Simulation summary

[PBE] LiNbO3-type lithium tantalate (11-20) surface, d_slab = 5.1 Å: ionization potential = 6.18 eV
[PBE0@PBE] tin(IV) sulfide (SnS2) [No. 227], (0 0 1) surface, d_slab = 7.9 Å: ionization potential = 7.03 eV [measured: SnS2 (2H polytype, hexagonal layered, P-3m1): ionisation energy 6.44 eV (single crystal, (001) face, 300 K, XPS valence band and secondary electron cut-off)]
[PBEsol] hexagonal La2O3 [P-3m1], (0001) surface, 12.1 Å film: ionization potential = 5.55 eV
[HSE06@PBE] zirconium oxide (ZrO2), (010) surface slab, around 8 angstroms thick, outermost zirconium swapped out for hafnium: ionization potential = 5.10 eV
[PBE0@PBE] alpha-cristobalite silicon dioxide (0 0 1) surface [No. 92], d_slab = 7.1 Å: ionization potential = 9.82 eV [measured: SiO2 (amorphous): ionisation energy 9.4 eV]
[PBEsol] SnZnSi2O6 (0 0 1) surface [No. 15], d_slab = 7.7 Å: ionization potential = 6.37 eV
[HSEsol] silicon (Si), (1 1 1) surface, H-terminated 9.5 Å slab: ionization potential = 5.24 eV
[PBE0@PBE] ordered PbS0.5Se0.5 (11-20) surface [No. 166], d_slab = 10.8 Å: ionization potential = 5.18 eV
[PBEsol] calcium acetylide-II (0 1 0) surface, d_slab = 8.2 Å: ionization potential = 5.30 eV
[HSE06] ordered Zr0.5Ti0.5NI [No. 25], two-dimensional structure, 2 ML (remark: doubtful): ionization potential = 5.70 eV
[r²SCAN] In2AlNP2 (11-20) surface [No. 156], d_slab = 5.8 Å: ionization potential = 5.28 eV
[PBE+D4] cadmium selenide (CdSe), (110) surface slab, around 13 angstroms thick, outermost selenium swapped out for tellurium: ionization potential = 5.24 eV